DFT results

DFT (PBEsol) gives Fe5Sc4Zr [#123] a calculated electronic band gap of 0.00 eV.
HSE06 hybrid DFT predicts that La6YSe8 [Fm-3m] has a calculated electronic band gap of 0.00 eV.
DFT (PBEsol) predicts that CaGa3Li [#119] (-1.5% uniaxial strain parallel to [100]) has a calculated electronic band gap of 0.00 eV.
r2SCAN+D3(BJ) gives C34H42N6NiS4 [#2] (pressure: 0.5 GPa) a calculated electronic band gap of 0.59 eV.
GLLB-SC gives Hf2O8SiTi [#10] (pressure: 6 GPa) a calculated electronic band gap of 4.30 eV.
r2SCAN0 gives MoS8Sn2W [#156] (remark: doubtful: the step to a band edge, which was taken from another method's bands, may not hold here) a calculated electronic band gap of 1.05 eV.
PBEsol+SOC gives AgFeIr2 [#225] a calculated electronic band gap of 0.00 eV.
HSE06 hybrid DFT predicts that Ca2PbO4 [I4/mmm] (on the lattice of Ca2ZrO4) has a calculated electronic band gap of 2.83 eV. As measured, Ca2PbO4 (Pbam) has an optical gap of 2.94 eV (from a Tauc plot, at an unstated temperature, by diffuse reflectance, on a powder).
HSE06 hybrid DFT gives CoHf5 [#65] a calculated electronic band gap of 0.00 eV.
HSE06+D3(BJ) gives C10H12Cl2AgN4O2 [P-1] (at 3 GPa) a calculated electronic band gap of 0.00 eV.
HSE06 hybrid DFT predicts that AlGaN2 [#156] (under uniaxial strain of +2.4% in the [11-20] direction, other dimensions fixed) has a calculated electronic band gap of 3.57 eV.
HSE06 hybrid DFT predicts that FeMn3Pd3 [#1] has a calculated electronic band gap of 0.00 eV.